| Formula | Symmetry | System | Method | Cell volume per atom [Å³/atom] | observed |
|---|---|---|---|---|---|
| ZnCdO2 | No. 156 | - | revPBE+D3 | 14.7 | - |
| CrV11B8 | No. 10 | - | DFT-PBE | 9.8 | - |
| Nb2Pb4O9 | No. 164 | - | DFT-PBE | 16.4 | - |
| Tl9ScLu2 | No. 164 | - | DFT-PBE | 26.5 | - |
| rock-salt NaH | - | - | PBE+D3(BJ) | 13.2 | volume 14.53 Å³/atom (diffraction) |
| BiSbSeTe2 | P21/m | - | SevenNet-0+D3(BJ) (machine-learned potential) | 30.9 | - |
| SiGe | No. 40 | - | DFT-PBE | 22.5 | - |
| TaRu2Ag | Fm-3m | - | DFT-PBE | 15.7 | - |
| LuFeO3 | P63cm | -0.8% uniaxial strain along [0001] | CHGNet 0.3.0 (machine-learned potential) | 12.3 | unstrained LuFeO3 (Pnma): volume 10.94 Å³/atom (diffraction) |
| In2HgS4 | No. 111 | - | PET-OMAD-S+D3(BJ) (machine-learned potential) | 24.1 | In2HgS4 (Fd-3m): volume 22.57 Å³/atom (diffraction) |
| SnSiGe2 | No. 122 | - | PET-MAD-S 1.6 (machine-learned potential) | 24.7 | - |
| Sn4C3Ge | No. 156 | uniaxial strain ε = +1% along [1-100] | rev-vdW-DF2 | 19.1 | - |